With PBE, we obtain for ZrCo3 (P-4m2) a heat of formation of -0.24 eV/atom.

With HSE06, we obtain for BI3 (P63/m) a calculated band gap of 3.62 eV.

Calculations on AlF₃ (aluminium trifluoride) (#122) with r²SCAN yield a theoretical density of 3.58 g/cm³, an energy relative to competing phases of 83 meV atom⁻¹ and a cohesive energy of 5.34 eV/atom. In experiments on AlF3 (R-3c), the density is 3.07 g/cm³ (288 to 298 K) and the cohesive energy is 2067.5 kJ/mol (298.15 K, enthalpy of atomisation at 298 K).

Calculations on Ba₂CoO₄ (#12) with r2SCAN+U yield a net magnetization of 0.00 μB per atom.

With r2SCAN+rVV10, we obtain for Na2Rh(OH)6 (P-1) a heat of formation of -1.24 eV/atom.

Calculations on CsCdSb (#187) with r2SCAN+rVV10 yield a theoretical density of 5.12 g/cm³, an energy relative to competing phases of 20 meV atom⁻¹ and a cohesive energy of 2.15 eV/atom.

Calculations on TaOI2 (C2/m) with r2SCAN+rVV10 yield a calculated band gap of 1.11 eV.

Calculations on LiNiF₃ (#161) with PBE+U yield an ε(0) of 7.7.

With PBE, we obtain for LuMgAl (Imma) a volume of 21.8 Å³ per atom.

Calculations on WNiP₂ (#194) with r²SCAN yield an incompressibility of 205 GPa.

With r2SCAN+U, we obtain for Cs3Co2Fe2O8 (C2) a theoretical density of 4.38 g/cm³ and an energy relative to competing phases of 35 meV atom⁻¹.

Calculations on YbPo₂ (#140) with r²SCAN yield a volume of 33.3 Å³ per atom.

Calculations on K₄NaAs₂ (#166) with HSE06 yield a calculated band gap of 0.00 eV.

Calculations on BiRhS (#198) with HSE06 yield a calculated Eg^dir of 1.32 eV.

With r2SCAN+U fit to orders, we obtain for V2O3F (Amm2) a spin-wave stiffness D from energy mapping of 175 meV Å².

Calculations on RbSc₂F₇ (#139) with r2SCAN+rVV10 yield a shear modulus G of 31 GPa and a Young's modulus of 82 GPa.

Calculations on K₂CuPd₃O₆ (#166) with r²SCAN yield a volume of 16.0 Å³ per atom.

Calculations on K₂Ca(CO₃)₂ (#166) with r2SCAN+rVV10 yield a net magnetization of 0.00 μB per atom.

Calculations on Mn₅Co₂PtAs₂ (#131) with r²SCAN yield a volume of 14.2 Å³ per atom.

Calculations on NbSiAs (P4/nmm) with r²SCAN yield a shear modulus G of 103 GPa and a Young's modulus of 255 GPa.

With r2SCAN+rVV10, we obtain for TlAlAs₂O₆ (#4) a net magnetization of 0.00 μB per atom.

Calculations on CrMn2C (Pnma) with PBE yield a heat of formation of -0.08 eV/atom.

Calculations on LaPt₂Al₃ (#63) with r²SCAN yield a volume of 18.9 Å³ per atom.

Calculations on NaFeF₄ (sodium tetrafluoroferrate(III)) (#147) with PBE yield a volume of 13.3 Å³ per atom. Measurements on NaFeF4 (P21/c) find a volume of 12.99 Å³/atom (diffraction).

With r2SCAN+rVV10, we obtain for TlBiSeBr2 (Pnma) a calculated band gap of 1.96 eV.

With r2SCAN+rVV10, we obtain for Tl₂SBr₆ (#225) a heat of formation of -0.45 eV/atom.

Calculations on Mn₃VO₃F₃ (#146) with r2SCAN+rVV10 yield a maximum atomic magnetic moment μ_max of 4.14 μB, a saturation magnetisation μ_0M_s of 0.30 T and an energetic preference for ferromagnetism over the lowest-lying alternative ordering of -84 meV per magnetic atom.

With r²SCAN, we obtain for Gd₂MnC₄ (#23) a theoretical density of 7.26 g/cm³, a cohesive energy of 6.27 eV/atom and an electronic density of states at the Fermi level N(EF) of 0.24 per eV per atom.

Calculations on La₂MoO₆ (#157) with r²SCAN yield a volume of 17.2 Å³ per atom. Measurements on La2MoO6 (I-42m) find a volume of 14.85 Å³/atom (diffraction).

With r²SCAN, we obtain for Ba₂Sr₂Os₂O₉ (#150) a net magnetization of 0.00 μB per atom.

Calculations on KClF₄ (potassium tetrafluorochlorate(III)) (#140) with HSE06 yield a calculated Eg^dir of 5.57 eV.

Calculations on CsBaCl₃ (#129) with r2SCAN+rVV10 yield a heat of formation of -2.69 eV/atom.